Calculated properties

compound & space group & case & measured & theory & remark & result \\
\hline
RbSn2PCl6 & P4/mmm & -2.4% biaxial strain in the (100) plane & - & DFT (PBEsol) & - & lattice parameter c 10.53 Å; mass per unit volume 3.246 g/cm³; average nearest-neighbour interatomic distance 2.827 Å; shortest center-to-vertex distance in the P coordination polyhedron 3.711 Å; longest P bond length in the first coordination shell 3.975 Å; perpendicular strain ε_⊥ along the (100) normal 0.753 % \\
Li2ClF & P4/mmm & +1.5% strain applied along the [100] axis & - & DFT (PBE) & - & lattice parameter c 4.617 Å; mass per unit volume 2.128 g/cm³; average nearest-neighbour interatomic distance 2.309 Å; shortest center-to-vertex distance in the Li coordination polyhedron 2.309 Å; longest Li bond length in the first coordination shell 2.403 Å; average strain perpendicular to the loading direction -0.254 % \\
TaTi2C2Si & P-6m2 & +1.6% strain applied along the [11-20] axis & - & r2SCAN meta-GGA & - & lattice parameter c 17.57 Å; mass per unit volume 7.360 g/cm³; average nearest-neighbour interatomic distance 2.226 Å; shortest center-to-vertex distance in the Si coordination polyhedron 2.652 Å; longest Si bond length in the first coordination shell 2.699 Å; average strain perpendicular to the loading direction -0.442 % \\
Au2ZnGeS4 & I-42m & P = 4.5 GPa & - & DFT (PBEsol) & doubtful & lattice parameter c 11.54 Å \\
BaSrHf2O6 (barium strontium hafnium oxide) & P4/mmm & biaxial ε_∥ = -1%, (100) plane & - & DFT (PBEsol) & - & lattice parameter c 8.167 Å; mass per unit volume 8.145 g/cm³; average nearest-neighbour interatomic distance 2.210 Å; shortest center-to-vertex distance in the Hf coordination polyhedron 2.016 Å; longest Hf bond length in the first coordination shell 2.072 Å; perpendicular strain ε_⊥ along the (100) normal 0.470 % \\
Mg2SnSiN4 & I-4 & +0.75% strain applied along the [100] axis & - & DFT-LDA & - & lattice parameter c 8.715 Å; mass per unit volume 4.364 g/cm³; average nearest-neighbour interatomic distance 1.874 Å; shortest center-to-vertex distance in the Mg coordination polyhedron 2.057 Å; longest Mg bond length in the first coordination shell 2.100 Å; average strain perpendicular to the loading direction -0.275 % \\
Cu5FBr4 & I4/mmm & P = 6 GPa & - & r2SCAN meta-GGA & doubtful & lattice parameter c 4.997 Å; shortest center-to-vertex distance in the Br coordination polyhedron 2.430 Å \\
cristobalite-type BPO4 & - & -0.5% strain applied along the [100] axis & BPO4 (tetragonal, I-4): density 2.804 g/cm³ (X-ray density, grown by chemical transport); unstrained BPO4 (tetragonal, ordered low-cristobalite superstructure, I-4): a = 4.34, c = 6.65 Å (293 K, powder X-ray diffraction with LaB6 standard) & r2SCAN meta-GGA & - & lattice parameter c 6.675 Å; mass per unit volume 2.795 g/cm³; average nearest-neighbour interatomic distance 1.474 Å; average strain perpendicular to the loading direction 0.007 % \\
BaZnAsF & P4/nmm & -0.8% strain applied along the [100] axis & unstrained BaZnAsF (P4/nmm): c = 9.526 Å (powder) & r2SCAN meta-GGA & - & lattice parameter c 9.594 Å; mass per unit volume 5.768 g/cm³; average nearest-neighbour interatomic distance 2.598 Å; shortest center-to-vertex distance in the F coordination polyhedron 2.626 Å; longest F bond length in the first coordination shell 2.633 Å; average strain perpendicular to the loading direction 0.218 % \\
rhombohedral CsGeBr3 & R3m & biaxial ε_∥ = -2%, (0001) plane & unstrained CsGeBr3 (R3m): a = 7.905, c = 9.976 Å (powder X-ray diffraction) & DFT (PBE) & doubtful & lattice parameter c 10.67 Å; perpendicular strain ε_⊥ along the (0001) normal 2.671 % \\
Al2NP & R-3m & +0.75% strain applied along the [1-100] axis & - & DFT (PBEsol) & - & lattice parameter c 16.58 Å; mass per unit volume 3.470 g/cm³; average nearest-neighbour interatomic distance 2.208 Å; shortest center-to-vertex distance in the N coordination polyhedron 2.136 Å; longest N bond length in the first coordination shell 2.185 Å; average strain perpendicular to the loading direction -0.323 % \\
Bi2Se (bismuth selenide) & P-3m1 & biaxial ε_∥ = +1%, (10-10) plane & - & r2SCAN meta-GGA & - & lattice parameter c 24.69 Å; mass per unit volume 8.587 g/cm³; average nearest-neighbour interatomic distance 3.010 Å; shortest center-to-vertex distance in the Se coordination polyhedron 2.937 Å; longest Se bond length in the first coordination shell 3.372 Å; perpendicular strain ε_⊥ along the (10-10) normal -0.893 % \\
ordered Hf0.5Ti0.5O2 & I-4m2 & biaxial ε_∥ = -3%, (100) plane & unstrained Hf0.5Ti0.5O2 (Pbcn): density 7.21 g/cm³ & DFT (PBE) & - & lattice parameter c 9.858 Å; mass per unit volume 6.419 g/cm³; average nearest-neighbour interatomic distance 1.965 Å; shortest center-to-vertex distance in the Hf coordination polyhedron 1.987 Å; longest Hf bond length in the first coordination shell 2.198 Å; perpendicular strain ε_⊥ along the (100) normal 2.304 % \\
Sr4MoFe3O12 (strontium molybdenum iron oxide) & P4/mmm & -3% strain applied along the [100] axis & - & DFT (PBEsol) & - & lattice parameter c 7.805 Å; mass per unit volume 5.929 g/cm³; average nearest-neighbour interatomic distance 2.053 Å; shortest center-to-vertex distance in the Mo coordination polyhedron 1.899 Å; longest Mo bond length in the first coordination shell 1.919 Å; average strain perpendicular to the loading direction 0.839 % \\
intermetallic Ru2PtNi & P4/mmm & +2.4% strain applied along the [100] axis & - & DFT (PBEsol) & - & lattice parameter c 3.778 Å; mass per unit volume 14.32 g/cm³; average nearest-neighbour interatomic distance 2.640 Å; shortest center-to-vertex distance in the Pt coordination polyhedron 2.640 Å; longest Pt bond length in the first coordination shell 2.678 Å; average strain perpendicular to the loading direction -0.750 % \\
skippenite (Bi2Se2Te) & R-3m & -0.8% uniaxial strain along [11-20] & unstrained Bi2Se2Te (skippenite, R-3m): a = 4.183, c = 29.12 Å & PBE+D3(BJ) & doubtful & lattice parameter c 28.95 Å \\
hcp Cu & - & +2% strain applied along the [11-20] axis & unstrained Cu (phase not stated): density 8.96 g/cm³ (cubic) & DFT (PBE) & - & lattice parameter c 4.182 Å; mass per unit volume 8.732 g/cm³; average nearest-neighbour interatomic distance 2.564 Å; shortest center-to-vertex distance in the Cu coordination polyhedron 2.564 Å; longest Cu bond length in the first coordination shell 2.622 Å; average strain perpendicular to the loading direction -0.668 % \\
CaCdF4 (calcium cadmium fluoride) & R-3m & biaxial ε_∥ = +2.25%, (10-10) plane & - & DFT (PBE) & - & lattice parameter c 19.55 Å; mass per unit volume 4.453 g/cm³; average nearest-neighbour interatomic distance 2.343 Å; shortest center-to-vertex distance in the F coordination polyhedron 2.337 Å; longest F bond length in the first coordination shell 2.437 Å; perpendicular strain ε_⊥ along the (10-10) normal -2.310 % \\
Ta3AlC2 & P63/mmc & -2.4% biaxial strain in the (10-10) plane & unstrained Ta3AlC2 (MAX phase, P63/mmc): a = 3.09, c = 19.15 Å; unstrained Ta3AlC2 (P63/mmc): density 12.2 g/cm³ (theoretical density from lattice parameters) & DFT (PBE) & - & lattice parameter c 18.80 Å; mass per unit volume 12.72 g/cm³; average nearest-neighbour interatomic distance 2.277 Å; shortest center-to-vertex distance in the Al coordination polyhedron 2.796 Å; longest Al bond length in the first coordination shell 3.118 Å; perpendicular strain ε_⊥ along the (10-10) normal 1.517 % \\
Hf4TaC5 & R-3m & +2% biaxial strain in the (10-10) plane & - & DFT (PBEsol) & - & lattice parameter c 40.41 Å; mass per unit volume 12.91 g/cm³; average nearest-neighbour interatomic distance 2.274 Å; shortest center-to-vertex distance in the Hf coordination polyhedron 2.282 Å; longest Hf bond length in the first coordination shell 2.347 Å; perpendicular strain ε_⊥ along the (10-10) normal -0.986 % \\
rutile TiO2 & P42/mnm & -2% uniaxial strain along [100] & unstrained TiO2 (rutile, P42/mnm): a = 4.58, c = 2.95 Å, density 4.26 g/cm³ (white pigment) & DFT (PBEsol) & - & lattice parameter c 2.949 Å; mass per unit volume 4.295 g/cm³; average nearest-neighbour interatomic distance 1.944 Å; shortest center-to-vertex distance in the Ti coordination polyhedron 1.944 Å; longest Ti bond length in the first coordination shell 1.971 Å; average strain perpendicular to the loading direction 0.729 % \\
ScBi2SbTe6 & R3m & biaxial ε_∥ = +2.4%, (0001) plane & - & PBE+D3(BJ) & - & lattice parameter c 59.19 Å; mass per unit volume 6.868 g/cm³; average nearest-neighbour interatomic distance 3.031 Å; shortest center-to-vertex distance in the Sb coordination polyhedron 3.007 Å; longest Sb bond length in the first coordination shell 3.198 Å; perpendicular strain ε_⊥ along the (0001) normal -2.330 % \\
Hg2MoO4 (mercury molybdenum oxide) & I4/mmm & - & - & DFT (PBE) & doubtful & lattice parameter c 14.86 Å \\
CdZn5S5Se & P3m1 & biaxial ε_∥ = -1.6%, (10-10) plane & - & DFT (PBE) & - & lattice parameter c 19.10 Å; mass per unit volume 4.412 g/cm³; average nearest-neighbour interatomic distance 2.363 Å; shortest center-to-vertex distance in the Se coordination polyhedron 2.430 Å; longest Se bond length in the first coordination shell 2.454 Å; perpendicular strain ε_⊥ along the (10-10) normal 1.377 % \\